[r²SCAN] orthorhombic AlZn6Cu6 [Fmm2]: average volume per atom = 12.8 Å³ per atom
[MS2] Zn7GaCrSn3ON11 [Pmn21]: mass density = 6.15 g/cm3
[r²SCAN] orthorhombic V3Cu4Li5S12 [P222], (010) face: specific surface energy = 0.24 J/m²
[HSE] BeAl2S4 [Fd-3m]: computed direct band gap = 3.22 eV
[r²SCAN] monoclinic SnTiCd2O6 [P21/c], (100) face: specific surface energy = 1.19 J/m²
[r²SCAN] monoclinic SnAl2O5 [C2/c]: average volume per atom = 10.0 Å³ per atom
[isotropic Eliashberg theory in r2SCAN] hexagonal GaZn3Mg2 [P63/mmc]: isotropic Eliashberg T_c = 0.2 K
[r2SCAN+rVV10] cubic Ga6CdAs4Se4 [F-43m]: ΔE_f = -0.49 eV/atom
[r²SCAN] orthorhombic AlPtNaO4 [Imma]: magnetic moment per atom = 0.00 μB/atom
[r²SCAN] tetragonal Tc2MoSi [P42/mmc]: mass density = 9.48 g/cm3, energy relative to competing phases = 109 meV atom⁻¹, E_coh = 5.92 eV/atom, electronic DOS g(E_F) = 0.82 per eV per atom
[r²SCAN] monoclinic Al2GeO5 [C2/c]: computed direct band gap = 5.06 eV
[r2SCAN+D4] triclinic C2H6B2F2 [P-1], (2-10) face: specific surface energy = 0.09 J/m²
[r2SCAN+rVV10] monoclinic InBiSe2 [C2]: mass density = 6.36 g/cm3, E_coh = 3.06 eV/atom
[MPB, on r2SCAN with the gap of HSE06] rhombohedral CdBaS2 [R-3m]: minimum wavelength for anomalous GVD in a waveguide = 703 nm
[r²SCAN] triclinic ZrHf7O16 [P1], (01-1) face: specific surface energy = 1.44 J/m²
[r²SCAN] orthorhombic Ni4Co3Fe [Amm2]: rigidity modulus = 104 GPa, modulus of elasticity = 270 GPa
[r2SCAN+U] monoclinic AlFeBi2O6 [Pc]: largest atom-resolved magnetic moment = 3.89 μB, spontaneous magnetization = 0.00 T, energy of the lowest non-ferromagnetic order relative to the ferromagnetic state = -165.3 meV per magnetic atom
[r²SCAN] rhombohedral Sn2CuPt3Hf3NaSb2 [R3m], (11-20) face: specific surface energy = 1.55 J/m²
[r²SCAN] rhombohedral La2CaSi2S2 [R-3m]: rigidity modulus = 40 GPa, modulus of elasticity = 101 GPa
[HSE] monoclinic ScHO [P21/c]: average volume per atom = 11.1 Å³ per atom
[Boltzmann equation in r2SCAN+rVV10] triclinic Cd7MgTe16 [P-1]: fraction of the phonon thermal conductivity carried by interband tunneling at room temperature (r2SCAN BTE) = 27.69 %, lattice thermal conductivity anisotropy ratio κ_max/κ_min at room temperature (BTE, r2SCAN) = 1.04, r2SCAN BTE phonon thermal conductivity κ_ph in the direction of poorest heat conduction at room temperature = 0.74 W/(m·K), r2SCAN BTE mode-averaged phonon linewidth normalized by frequency at room temperature = 5.88 %, κ_l,avg (300 K, phonon BTE, r2SCAN) = 0.75 W/(m·K)
[ensemble Monte Carlo (on r2SCAN's valleys corrected by HSE06)] monoclinic AlInCd2Sb2Te2 [C2], bands: hse06, direction: fastest, kelvin: 300, field: 100, length: 50: mean electron velocity over the first 50 nm of travel (E = 100 kV/cm) = 4.27 10⁷ cm/s, electron mobility parallel to the electric field (Monte Carlo) = 2800 cm² V⁻¹ s⁻¹
[GGA-PBEsol] cubic Sc7O8 [Fm-3m]: mass density = 4.38 g/cm3, energy relative to competing phases = 25 meV atom⁻¹, electronic DOS g(E_F) = 0.31 per eV per atom
[r2SCAN+rVV10] K4CuIn5Se10 [Cc]: compression modulus = 23 GPa
[Meep, on r2SCAN+rVV10] AgTaTe2 [P63mc]: polarization extinction ratio (PER) of the wire grid at 365 nm = 24.4 dB, transmission of the wire grid at 365 nm = 67 %
[HSEsol] monoclinic SnCaLi2GeTe4 [Cm]: magnetic moment per atom = 0.00 μB/atom
[r²SCAN] monoclinic Sc6C2O2N [C2/m], spin-orbit: if heavy: electrical resistivity of a square nanowire 8 nm wide at room temperature (r2SCAN, with any SOC correction) = 44.1 uOhm cm
[r²SCAN] MgAl4SiP6 [C222]: ΔE_f = -0.65 eV/atom
[r²SCAN] hexagonal Mn2Ti [P63/mmc]: ΔE_f = -0.13 eV/atom [observed: formation enthalpy = -87 kJ/mol (give or take 0.023, at 298 K, by drop calorimetry)]
[HSE] Tl2LuSc5Te10 [Pm], temperature: 300: lattice thermal conductivity along the most conductive direction at room temperature from the Boltzmann transport equation with HSE06 = 0.63 W/(m·K), directionally averaged lattice thermal conductivity κ_L of the isotopically pure crystal at room temperature from the HSE06 phonon BTE = 0.38 W/(m·K), HSE06-BTE ratio of four-phonon to total scattering for heat-conducting modes at room temperature = 22.0 %, cutoff MFP giving half of the total lattice thermal conductivity at room temperature by the BTE with the HSE06 hybrid functional = 1.8 nm, lattice contribution to the a-axis thermal conductivity at room temperature (HSE06 + BTE) = 0.29 W/(m·K), lattice contribution to the thermal conductivity along b at room temperature (Boltzmann transport, HSE06 hybrid functional) = 0.63 W/(m·K)
[r²SCAN] tetragonal Ge2SiO6 [P42/mnm], temperature: 300: r2SCAN BTE lattice thermal conductivity along c at room temperature = 42.40 W/(m·K)
[r2SCAN+rVV10] K2LaSbS4 [C2], no spin: ΔE_f = -1.49 eV/atom